{"compound": "ordered Si2.5Ge0.5N4", "space_group": "Pm", "system": "(100)-plane biaxial strain: -1.6%", "method": "PBEsol", "cell length a [angstrom]": 7.718, "lattice constant b [angstrom]": 2.892, "c lattice constant [angstrom]": 7.578, "density ρ [g/cm³]": 3.652, "mean nearest-neighbour (NN) spacing [angstrom]": 1.731, "shortest Ge–neighbor distance in the first coordination shell [angstrom]": 1.783}
{"compound": "rhombohedral AlLaO3", "space_group": "R-3c", "system": "uniaxial strain ε = +1.5% along [11-20]", "measured": "unstrained AlLaO3 (R-3c): a = 5.36, c = 13.086 Å (diffraction); unstrained AlLaO3 (rhombohedral perovskite, R-3c): density 6.51 g/cm³", "method": "PBEsol", "cell length a [angstrom]": 5.346, "c lattice constant [angstrom]": 13.04, "density ρ [g/cm³]": 6.532, "mean nearest-neighbour (NN) spacing [angstrom]": 2.015, "shortest Al–neighbor distance in the first coordination shell [angstrom]": 1.894, "longest center-to-vertex distance in the Al coordination polyhedron [angstrom]": 1.912}
{"compound": "cubic ZrBaO3", "space_group": "Pm-3m", "system": "uniaxial strain ε = +1% along [111]", "measured": "unstrained ZrBaO3 (cubic perovskite, Pm-3m): a = 4.195 Å (powder, XRD Rietveld refinement), density 6.24 g/cm³", "method": "PBEsol", "cell length a [angstrom]": 4.189, "density ρ [g/cm³]": 6.247, "mean nearest-neighbour (NN) spacing [angstrom]": 2.266, "shortest Ba–neighbor distance in the first coordination shell [angstrom]": 2.950, "longest center-to-vertex distance in the Ba coordination polyhedron [angstrom]": 2.975, "mean transverse normal strain [%]": -0.271}
{"compound": "ordered Hf0.5Ti0.5Si", "space_group": "Pmn2_1", "system": "(001)-plane biaxial strain: -2.25%", "method": "PBE", "cell length a [angstrom]": 3.632, "lattice constant b [angstrom]": 6.564, "c lattice constant [angstrom]": 5.207, "density ρ [g/cm³]": 7.558, "mean nearest-neighbour (NN) spacing [angstrom]": 2.502, "shortest Ti–neighbor distance in the first coordination shell [angstrom]": 2.536}
{"compound": "AlGaInAs3", "space_group": "Pmm2", "method": "PBEsol", "cell length a [angstrom]": 4.110, "lattice constant b [angstrom]": 12.35, "c lattice constant [angstrom]": 5.808, "density ρ [g/cm³]": 4.916, "mean nearest-neighbour (NN) spacing [angstrom]": 2.488, "shortest As–neighbor distance in the first coordination shell [angstrom]": 2.453}
{"compound": "stannite SnZnCu2S4", "system": "uniaxial strain ε = -3% along [001]", "measured": "unstrained SnZnCu2S4 (kesterite, I-42m): a = 5.427, c = 10.848 Å (powder, X-ray diffraction), density 4.567 g/cm³ (powder, X-ray density, X-ray diffraction)", "method": "PBE", "cell length a [angstrom]": 5.530, "c lattice constant [angstrom]": 10.64, "density ρ [g/cm³]": 4.483, "mean nearest-neighbour (NN) spacing [angstrom]": 2.341, "shortest Zn–neighbor distance in the first coordination shell [angstrom]": 2.371, "longest center-to-vertex distance in the Zn coordination polyhedron [angstrom]": 2.371}
{"compound": "In2AlTe2S2", "space_group": "P3m1", "system": "at 3 GPa", "method": "PBE+D3(BJ)", "cell length a [angstrom]": 4.129, "density ρ [g/cm³]": 5.292, "mean nearest-neighbour (NN) spacing [angstrom]": 2.587, "shortest Te–neighbor distance in the first coordination shell [angstrom]": 2.700, "longest center-to-vertex distance in the Te coordination polyhedron [angstrom]": 2.960, "relative change in volume ΔV/V0 [%]": -5.304}
{"compound": "GeSi2O6", "space_group": "C2", "method": "PBE", "cell length a [angstrom]": 8.808, "lattice constant b [angstrom]": 5.005, "c lattice constant [angstrom]": 5.576, "density ρ [g/cm³]": 3.038, "mean nearest-neighbour (NN) spacing [angstrom]": 1.645, "angle between the a and c axes of the conventional cell [°]": 90.68}